In2AlP3 [I-4m2] / PET-OMAD-S (machine-learned potential) / volume per atom 23.6 Å³/atom
delafossite AgInO2, (0001) biaxial strain, ε = +4.5% / DFT-PBE / E(ε) − E(0) 30.28 meV per atom / average in-plane normal stress (+ tensile, − compressive) 6.867 GPa
KO3Cl phase II [R3m] / DFT-r2SCAN / volume per atom 15.9 Å³/atom; vs measured: KO3Cl (P21/m): volume 17.05 Å³/atom (diffraction)
Sn3SiO8 [Immm] / rigid-ion Morse (force field) / shear modulus (VRH average) 114.5 GPa / Hill Young's modulus E_H 294.0 GPa / highest Γ-point phonon frequency of the simulation cell 931.8 cm⁻¹ / E_mix (ref. SnO2 and SiO2, both P42/mnm) 75.82 meV per atom / ν_H 0.283 / longitudinal wave velocity of the polycrystalline aggregate 7.688 km/s
HfVMoC2 [R3m] / DFT-PBEsol / intrinsic resistivity at 300 K 22.3 uOhm cm
OsAl2 [I4/mmm], (110) biaxial strain, ε = +0.5% / GW (G0W0@PBEsol) / calculated band-gap energy 0.89 eV
α-MoB2 [P6/mmm], on the lattice of NbB2 / rev-vdW-DF2 / bulk modulus B_0 242 GPa; vs measured: MoB2 (P6/mmm): bulk modulus 317 GPa (powder, synchrotron XRD in a diamond anvil cell to 32.1 GPa)
ZrNbSi2 [R-3m] / DFT-r2SCAN / bulk modulus B_0 134 GPa
B2NP [P3m1], +0.75% biaxial strain in the (0001) plane / GFN1-xTB (tight binding) / electron effective mass 0.68 mₑ
LiYS2 [R-3m] / DFT-PBEsol / ΔE_f -1.91 eV/atom
fluorite CdF2 [Fm-3m], +2.4% biaxial strain in the (001) plane / MS2 / calculated E_g^dir 3.664 eV; vs measured: unstrained CdF2 (Fm-3m): smallest direct gap 8.7 eV
YScGa2N4 [P4mm], on the lattice of YScIn2N4 / SCAN / electron effective mass 0.13 mₑ
stishovite (SiO2), at 16 GPa / non-SCC DFTB (tight binding) / volume per atom 7.2 Å³/atom; vs measured: SiO2 (P42/mnm) at ambient pressure: volume 7.75 Å³/atom (diffraction)
antifluorite Li2Te [Fm-3m] / DFT-PBEsol (remark: without LO-TO splitting) / ω_max(Γ) 305 cm⁻¹
ZnO [F-43m], -4.5% uniaxial strain along [111] / PBEsol on HSE06 bands with spin–orbit coupling / orientation-averaged electron mobility at 300 K 290.2 cm²/(V s) / μ_e along the stress axis at 300 K 246.0 cm²/(V s) / average electron mobility perpendicular to the stress at 300 K 312.3 cm²/(V s); vs measured: unstrained ZnO (wurtzite, P63mc): electron mobility 200 cm²/(V s) (bulk)
B2AsSb [P-4m2] / DFT-PBE (remark: without LO-TO splitting) / ω_max(Γ) 654 cm⁻¹
Nb2C [P-3m1] / DFT-r2SCAN / mean density of states in a window of roughly ±0.4 eV centred on E_F 0.414 states/eV per atom / Drude ħω_p (rms average over x, y and z) 3.105 eV / ħω_p,ab 3.006 eV / free-carrier plasma energy in the c direction 3.294 eV / ρ × λ (directional average) 25.60 10⁻¹⁶ Ω m² / basal-plane resistivity scaling figure of merit (ρ_0λ) 27.15 10⁻¹⁶ Ω m²
epsilon-TiH2 [I4/mmm] / DFT-PBE / volume per atom 7.2 Å³/atom; vs measured: volume 7.25 Å³/atom (diffraction)
cubic perovskite RbMgF3 / GW (G0W0@PBEsol) / calculated E_g^dir 11.40 eV
diamond cubic Sn, -1% strain applied along the [111] axis / PET-OMat-S (machine-learned potential) / volume per atom 36.6 Å³/atom; vs measured: unstrained Sn (Fd-3m): volume 34.19 Å³/atom (diffraction)
B2 YZn [Pm-3m], (001) biaxial strain, ε = +1% / SevenNet-0 (machine-learned potential) / E(ε) − E(0) 1.210 meV per atom / average in-plane normal stress (+ tensile, − compressive) 0.840 GPa
Sc3YN [Pm-3m] / DFT-PBEsol (remark: doubtful) / λ_e-ph 1.429 / conduction-electron mean free path at 300 K 0.954 nm
α-GeTe, (0001) biaxial strain, ε = -1% / GLLB-SC / directional harmonic mean hole mass ⟨1/m_h*⟩⁻¹ 0.219 mₑ; vs measured: GeTe (R3m): hole mass 0.3 m_e (2e+20 carriers per cm³, density-of-states)
wurtzite MgSe [P63mc], (0001) biaxial strain, ε = +1% / DFT-PBEsol / calculated E_g^dir 2.404 eV; vs measured: unstrained MgSe (zincblende, F-43m): band gap 4.0 eV